Simulation summary

rubidium calcium manganese antimonide (RbCaMn4Sb4) (space group No. 123) by GGA-PBE → formation enthalpy -0.2 eV atom⁻¹
Ba2Cl3Cs2I3 (space group No. 47) by GGA-PBE → formation enthalpy -2.0 eV atom⁻¹
GeO4Sn3 (space group No. 8) by MACE-MPA-0 (machine-learned potential) (remark: doubtful: it includes the strain energy of another functional's geometry) → formation enthalpy -1.2 eV atom⁻¹
Mg5S3Te2 (space group No. 119) by PET-OMat-S (machine-learned potential) → formation enthalpy -1.2 eV atom⁻¹
monoclinic HfO2 (space group No. 14) by GGA-PBEsol → formation enthalpy -3.6 eV atom⁻¹ [experiment: formation enthalpy -1144.7 kJ/mol (monoclinic, 298 K)]
AuSbSeTe (space group No. 160) by GGA-PBEsol → formation enthalpy -0.1 eV atom⁻¹
CoPS4, two-dimensional crystal by GGA-PBE (remark: doubtful: it includes the strain energy of another functional's geometry) → formation enthalpy -0.3 eV atom⁻¹
Ni3PSi5 (space group No. 156) by SevenNet-0 (machine-learned potential) → formation enthalpy -0.3 eV atom⁻¹
PtSe2TaTe2 (space group No. 10) by PET-OMat-S (machine-learned potential) (remark: doubtful: it includes the strain energy of another functional's geometry) → formation enthalpy -0.3 eV atom⁻¹
barium strontium tantalum oxide (BaSrTa2O6) (space group No. 225) by PW91 (remark: doubtful: it includes the strain energy of another functional's geometry) → formation enthalpy -2.9 eV atom⁻¹
ZrTi3Se8 (space group Cmmm) by MACE-MPA-0 (machine-learned potential) → formation enthalpy -1.0 eV atom⁻¹
intermetallic NiZnSn8 (space group No. 21) by GGA-PBE → formation enthalpy 0.0 eV atom⁻¹
MgZnO2 (space group P3m1) by DFT-LDA (remark: doubtful: it includes the strain energy of another functional's geometry) → formation enthalpy -2.4 eV atom⁻¹
NbMoSe4 (space group P-6m2) by DFT-LDA (remark: doubtful: it includes the strain energy of another functional's geometry) → formation enthalpy -0.8 eV atom⁻¹
lead zirconium titanium oxide (Pb2ZrTiO6) (space group No. 123) by GGA-PBE → formation enthalpy -2.4 eV atom⁻¹
lead scandium niobium oxide (Pb2ScNbO6) (space group No. 123) by rSCAN → formation enthalpy -2.5 eV atom⁻¹
AlB3N4 (space group P-6m2) by DFT-LDA → formation enthalpy -0.9 eV atom⁻¹
sodium bismuth titanium oxide (NaBiTi2O6) (space group No. 123) by SevenNet-0+D3(BJ) (machine-learned potential) → formation enthalpy -2.5 eV atom⁻¹
PbSi5Ge6 (space group Cm) by r²SCAN (remark: doubtful: it includes the strain energy of another functional's geometry) → formation enthalpy 0.1 eV atom⁻¹
cubic perovskite KNbO3 by GGA-PBE → formation enthalpy -2.5 eV atom⁻¹ [experiment: KNbO3 (orthorhombic perovskite, Amm2): formation enthalpy -1336 kJ/mol (powder, 298 K, oxide melt solution calorimetry with thermochemical cycle)]
HgPb4SeTe4 (space group No. 160) by revTPSS → formation enthalpy -0.3 eV atom⁻¹
Li6LaYBi4 (space group P2/m) by GGA-PBE → formation enthalpy -0.7 eV atom⁻¹
HgPbSeTe (space group No. 156) by r²SCAN (remark: doubtful: it includes the strain energy of another functional's geometry) → formation enthalpy -0.3 eV atom⁻¹
In5Ga2NAs6 (space group R3m) by PBE+D3(BJ) → formation enthalpy -0.1 eV atom⁻¹